rhombohedral BiSbSe2Te in #160, free-standing 2D crystal, 2L by PBE0@PBE => calculated energy band gap 1.46 eV [observed: bulk BiSbSe2Te (tetradymite solid solution, R-3m): band gap 0.3 eV (77 K, scanning tunneling spectroscopy)]
(11-20)-oriented rhombohedral PbSnSe2 surface in #166, thickness t = 4.3 Å by DFT-r2SCAN => surface energy γ 0.17 J/m^2
rhombohedral PbHgS2 in #160, neutral mercury on the lead site (Hg_Pb), relative to the pure elements, supercell of 28 atoms by PET-OMat-S (machine-learned potential) => energy of formation 0.82 eV
trigonal WMoSSe3 in #156, indium-on-molybdenum substitution (In_Mo), substitution level 1/4 by DFT (LDA) (remark: doubtful) => net magnetic moment of the simulation cell (spin only) 0.003 μ_B, largest local spin magnetic moment μ_spin 0.000 μ_B
Bi2Te3 in R-3m, sheet, 2 layers by DFT-PBE => E_vac − E_CBM 4.38 eV [observed: Bi2Te3 (R-3m): electron affinity 5.2 eV]
Ga4Al2N5P in P3m1 by LAK => density of states N(E) averaged over approximately EF ± 0.4 eV 0.027 states/eV per atom
BiSbSeTe2 in R3m, sheet, 2 layers by DFT-r2SCAN => electron band mass 0.10 mₑ
(11-20)-oriented hexagonal TaNbN2 surface in #187, thickness t = 4.4 Å by DFT (LDA) => surface energy γ 3.58 J/m^2